Calculated properties

| crystal | symmetry | system | theory | remark | result | expt. |
|---|---|---|---|---|---|---|
| GaSc3O6 | R3 | - | DFT (PBE) | doubtful | m_h* (harmonic average over directions) 1.285 m_0 | - |
| ordered ZnS0.6Se0.4 | R3m | under 2 GPa pressure | HSE06 hybrid DFT | - | calculated minimum direct band gap 2.852 eV | - |
| NbWMo2S8 | Imm2 | (010) in-plane biaxial strain of +0.5% | PBE+D3(BJ) | - | density of electronic states g(E) within roughly 0.4 eV on either side of the Fermi level 0.228 states/eV per atom; energy relative to the unstrained structure 0.754 meV atom⁻¹; average in-plane stress (σ_xx + σ_yy)/2 (tensile > 0) 1.349 GPa | - |
| NbAsI | Cm | -4.5% uniaxial deformation along [100], cell otherwise fixed | DFT (PBE) | - | density of electronic states g(E) within roughly 0.2 eV on either side of the Fermi level 0.552 states/eV per atom; energy relative to the unstrained structure 17.36 meV atom⁻¹; axial stress under uniaxial loading (tensile positive) -4.943 GPa | - |
| ordered Si0.5Ge0.5 | Pnma | +1% [010] uniaxial strain | DFT (PBE) | - | unit-cell edge length a 6.520 Å; b 3.988 Å; unit-cell edge length c 6.828 Å; density 3.768 g/cm³; ⟨d_NN⟩ 2.409 Å; shortest Si–neighbor distance in the first coordination shell 2.392 Å | - |
| AlBNSb | P3m1 | - | DFT-LDA | - | formation energy -0.05 eV atom⁻¹ | - |
| AlBAs2 | R3m | on the lattice of GaBAs2 | DFT (PBEsol) | - | lowest zone-center optical phonon frequency (negative if imaginary) 83.12 1/cm | - |
| Hf2N2S | P63/mmc | - | PET-OMat-S (machine-learned potential) | without LO-TO splitting | top zone-centre optical mode 615 1/cm | - |
| GaB3N2P2 | P3m1 | same cell size and shape as AlB3N2P2 | rev-vdW-DF2 | - | electron band mass 0.34 m_0 | - |
| AuGaTe2 | Cmmm | P4/mmm order with 67% unlike pairs | DFT (PBE) | doubtful: the k-mesh, or the interpolation on it, may be too coarse | density of electronic states g(E) within roughly 0.4 eV on either side of the Fermi level 0.484 states/eV per atom | - |
| WTe2 | R3m | - | DFT-LDA | - | calculated band gap 0.82 eV | WTe2 (1T' monolayer, Pmn21): band gap 0.06 eV (monolayer, film, doped, ARPES) |
| Zr3CN | R3c | - | DFT (PBEsol) | - | formation energy -1.15 eV atom⁻¹ | - |
| hexagonal GaTe | - | - | DFT-LDA | - | density of electronic states g(E) within roughly 0.2 eV on either side of the Fermi level 0.021 states/eV per atom; arithmetic mean of the Voigt and Reuss shear moduli 19.43 GPa; Hill Young's modulus E_H 48.74 GPa; elastic constant C11 81.21 GPa; elastic constant C12 24.18 GPa; elastic constant C13 14.68 GPa | - |
| YOBiS2 | P4/nmm | - | PBE+D3(BJ) | - | formation energy -1.85 eV atom⁻¹ | - |
| Cs3TaO8 | I-42m | (110) in-plane biaxial strain of +1.5% | PET-OMat-S (machine-learned potential) | - | energy relative to the unstrained structure 0.819 meV atom⁻¹; average in-plane stress (σ_xx + σ_yy)/2 (tensile > 0) 0.427 GPa | - |
| WNb2ReS8 | P-6m2 | - | optB88-vdW | - | formation energy -1.03 eV atom⁻¹ | - |
| Ti2MoS2Se4 | P3m1 | - | LAK | doubtful: it includes the strain energy of another functional's geometry | formation energy -0.98 eV atom⁻¹ | - |
| gamma-Ni | - | antiferromagnetic order between adjacent (001) planes | r2SCAN meta-GGA | - | maximum site-projected spin moment 0.263 Bohr magnetons | Ni (Fm-3m): ordered moment 0.6 μB (for Ni, reduced to saturation at 0 K) |
| Ge2Sb2SeSTe3 | Cm | - | r2SCAN meta-GGA | doubtful: the gap is so narrow that the bands may be crossed or inverted | calculated minimum direct band gap 0.310 eV | - |
| Ga2Al2P3As | Amm2 | - | DFT-LDA | - | V/N 20.4 Å^3/atom | - |
| WPtS2Se2 | Imm2 | - | MACE-MPA-0 (machine-learned potential) | without LO-TO splitting | top zone-centre optical mode 353 1/cm | - |
| SrLaFe4O7 | C2 | - | PBE+U | - | unit-cell edge length a 8.873 Å; b 9.366 Å; unit-cell edge length c 6.309 Å; lattice parameter β (conventional cell) 133.3 deg | - |
| ordered Mg0.375Zn0.625O | Pm | - | DFT (PBE) | - | V/N 12.9 Å^3/atom | - |
| MoS2 | - | isolated sheet | PET-MAD-S 1.6 (machine-learned potential) | without LO-TO splitting | top zone-centre optical mode 434 1/cm | - |
| B2 TiRu | Pm-3m | - | AM05 | - | formation energy -0.73 eV atom⁻¹ | formation enthalpy -154 kJ/mol (calorimetry) |
| CuAu-ordered GaAs0.5Sb0.5 | - | +4.5% [001] uniaxial strain | MACE-MPA-0 (machine-learned potential) | - | energy relative to the unstrained structure 8.161 meV atom⁻¹; axial stress under uniaxial loading (tensile positive) 2.261 GPa | - |
| Mg14SiPb | Amm2 | - | DFT (PBE) | - | formation energy 0.02 eV atom⁻¹ | - |
| monoclinic InVO4 | C2/m | - | DFT (PBEsol) | - | V/N 13.9 Å^3/atom | InVO4 (Cmcm): volume 13.53 Å³/atom (diffraction) |
| Y2LuScO6 | R3 | ordering with R3 symmetry, 100% of pairs unlike | HSEsol | - | calculated band gap 6.13 eV | - |
| HfMoN2 | P-3m1 | - | AM05 | doubtful: it includes the strain energy of another functional's geometry | formation energy -0.96 eV atom⁻¹ | - |
| SrAl2PbO6 | Imm2 | - | MACE-MPA-0 (machine-learned potential) | without LO-TO splitting | top zone-centre optical mode 674 1/cm | - |
| ordered Ge0.5Si4.5C | P3m1 | (0001) in-plane biaxial strain of +2.25% | GFN1-xTB (tight binding) | - | V/N 19.3 Å^3/atom | - |